{"compound": "stannite-type GaZn2CuSe4", "method": "r²SCAN with independent particles and HSE06's gap, where absorption reaches 1 per μm", "photon energy at which absorption reaches 1 per μm [eV]": 1.88}
{"compound": "Ta2O5", "space_group": "C2", "method": "r²SCAN+rVV10", "volume [Å³/atom]": 10.9, "lab value": "Ta2O5 (Pmmm): volume 12.73 Å³/atom (diffraction)"}
{"compound": "Ti3LiN4", "space_group": "Cmmm", "method": "r²SCAN", "shear modulus [GPa]": 193, "Young's modulus [GPa]": 457}
{"compound": "(100) AlInNa2Te4 surface", "space_group": "I-4", "method": "r²SCAN", "surface energy [J/m2]": 0.36}
{"compound": "Cd2Ge2As3P", "space_group": "C2", "method": "r²SCAN", "density [g/cm³]": 5.30, "energy above competing phases [meV/atom]": 2, "cohesive energy [eV/atom]": 2.89}
{"compound": "(0001) Cr3FeMn2O8 surface", "space_group": "R-3m", "method": "r²SCAN+U", "remark": "may be polar", "surface energy [J/m2]": 1.86}
{"compound": "CdIn2S4", "space_group": "Fd-3m", "method": "HSE06", "calculated least direct gap [eV]": 2.43, "lab value": "smallest direct gap 2.47 eV (300 K, photovoltaic effect)"}
{"compound": "Ni5Zn2Si", "space_group": "I4/mmm", "method": "r²SCAN", "mean ε2 of the transitions between bands from 800 to 2500 nm": 38.3, "mean absorption of a small sphere in water from 700 to 1350 nm [μm² per μm³]": 4.1, "mean absorption of a small sphere in water from 400 to 700 nm [μm² per μm³]": 21.3}
{"compound": "Nb2Sr2O7", "space_group": "Cmc21", "system": "carriers: electrons", "method": "HSE06", "electron mass in HSE06 without spin-orbit coupling, in the lightest direction [mₑ]": 0.58, "electron mass in HSE06 without spin-orbit coupling, in the heaviest direction [mₑ]": 3.66, "assured density-of-states mass of the electrons in HSE06 without spin-orbit coupling [mₑ]": 1.32, "complexity factor of the electrons in HSE06 without spin-orbit coupling": 1.1, "assured complexity factor of the electrons in HSE06 without spin-orbit coupling": 1.1, "least vertical distance from the electrons' band to the next, near its edge, in HSE06 without spin-orbit coupling [eV]": 0.11}
{"compound": "MgSrBaTeO6", "space_group": "P4/nmm", "system": "wavelength: 213, thickness: 1200, diameter: 40, bias: 3, gap: HSE06, bands: semilocal", "method": "AMSET (on r²SCAN's bands)", "mobility of electrons in the photodiode [cm²/(V s)]": 51.3, "mobility of holes in the photodiode [cm²/(V s)]": 4.1}
{"compound": "WLi2O4", "space_group": "Fd-3m", "method": "r²SCAN+U", "volume [Å³/atom]": 10.8, "lab value": "WLi2O4 (C2/c): volume 10.36 Å³/atom (diffraction)"}
{"compound": "ZrHf4C4", "space_group": "C2/m", "method": "r²SCAN", "bulk modulus [GPa]": 198}
{"compound": "TlReO4", "space_group": "I41/a", "method": "r²SCAN", "shear modulus [GPa]": 8, "Young's modulus [GPa]": 22}
{"compound": "Mn3KO6", "space_group": "Cm", "method": "r²SCAN+U", "net magnetic moment [μB/atom]": 0.00}
{"compound": "Ni4ZrMg", "space_group": "F-43m", "method": "r²SCAN", "net magnetic moment [μB/atom]": 0.00}
{"compound": "CdMg14CuO16", "space_group": "Pmmm", "method": "r²SCAN+U", "largest atomic moment [μB]": 0.66, "magnetisation [T]": 0.00, "lead of parallel spins over the best other order [meV per magnetic atom]": -32}
{"compound": "SnHf3O8", "space_group": "P2", "method": "r²SCAN", "mean electron effective mass [m_e]": 1.13}
{"compound": "NbLiRb2S4", "space_group": "Fddd", "method": "r²SCAN+rVV10 with independent particles and HSE06's gap, where absorption reaches 1 per μm", "photon energy at which absorption reaches 1 per μm [eV]": 3.49}
{"compound": "Cu5O10As2", "space_group": "P-1", "method": "r²SCAN+U", "remark": "without scattering by spins", "lattice thermal conductivity along a at 300 K by the Boltzmann equation in r2SCAN+U [W/(m K)]": 3.63, "lattice thermal conductivity along b at 300 K by the Boltzmann equation in r2SCAN+U [W/(m K)]": 2.76, "lattice thermal conductivity along c at 300 K by the Boltzmann equation in r2SCAN+U [W/(m K)]": 2.52, "lattice thermal conductivity in its best direction at 300 K by the Boltzmann equation in r2SCAN+U [W/(m K)]": 4.17, "mean lattice thermal conductivity with one isotope of each element at 300 K by the Boltzmann equation in r2SCAN+U [W/(m K)]": 2.84}
{"compound": "TiHf5C6", "space_group": "C2/m", "method": "r²SCAN", "density [g/cm³]": 11.55, "energy above competing phases [meV/atom]": 29, "cohesive energy [eV/atom]": 7.89, "states at Fermi level [per eV per atom]": 0.12}
{"compound": "SrSCl", "space_group": "Immm", "system": "(011) surface", "method": "r²SCAN+U", "ionization energy [eV]": 5.48}
{"compound": "Ta2Ba4O9", "space_group": "P-3c1", "method": "r²SCAN", "density [g/cm³]": 6.75, "energy above competing phases [meV/atom]": 84, "cohesive energy [eV/atom]": 6.43}
{"compound": "W2ZnCuO8", "space_group": "P-1", "method": "r²SCAN", "lowest optical vibration at Γ [cm⁻¹]": 65}
{"compound": "SrMg2O3", "space_group": "Immm", "method": "HSE06", "calculated least direct gap [eV]": 4.99, "density [g/cm³]": 4.19}
{"compound": "ScCdRbTe3", "space_group": "Cmcm", "method": "r²SCAN+rVV10", "volume [Å³/atom]": 33.2}
{"compound": "BiIn4Te3", "space_group": "Pm-3m", "method": "r²SCAN+rVV10", "shear modulus [GPa]": 24, "Young's modulus [GPa]": 62}
{"compound": "AlPtMn", "space_group": "P63/mmc", "method": "r²SCAN+DMFT at 600 K with a fixed double counting", "resistivity's change with a tenth of the assumed scattering rate [%]": 4, "paramagnet's power factor at 600 K by DMFT [μW/(cm K²)]": 2.4}
{"compound": "Nd(HCO2)(SO4)·H2O", "space_group": "P41", "method": "r²SCAN+rVV10", "density [g/cm³]": 3.68, "energy above competing phases [meV/atom]": 34}
{"compound": "chalcopyrite MgGeAs2", "method": "r²SCANh", "net magnetic moment [μB/atom]": 0.00}
{"compound": "ordered Mg0.5Cd0.5Te", "space_group": "P-4m2", "method": "AMSET without the carriers' screening of phonons (r²SCAN's bands fitted to HSE06's, with spin-orbit coupling)", "share of polar phonons in the pure crystal's scattering of electrons at 900 K [%]": 95, "ratio of the best axis's peak power factor with electrons at 900 K by AMSET to the worst axis's at that doping": 1.1, "peak power factor with electrons at 900 K by AMSET along the best axis [μW/(cm K²)]": 4.8, "conductivity with 10¹⁹ electrons per cm³ at 900 K by AMSET [S/cm]": 89, "mobility with 10¹⁹ electrons per cm³ at 900 K by AMSET [cm²/(V s)]": 55}
{"compound": "Heusler ScCu2In", "space_group": "Fm-3m", "method": "PBEsol", "net magnetic moment [μB/atom]": 0.00}
{"compound": "Cu3PSe3S", "space_group": "Cm", "method": "r²SCAN", "density [g/cm³]": 5.21, "energy above competing phases [meV/atom]": 11, "cohesive energy [eV/atom]": 3.44}